Simulation summary

With DFT (PBEsol), we obtain for BaSrCl4 (P4/mmm) a cell volume per atom of 29 Å^3/atom. In experiments on unstrained AlAs (F-43m), the volume is 22.67 Å³/atom (diffraction). With MACE-MPA-0 (machine-learned potential), we obtain for zinc-blende AlAs (F-43m) (-2.25% biaxial strain in the (001) plane) a cell volume per atom of 23 Å^3/atom.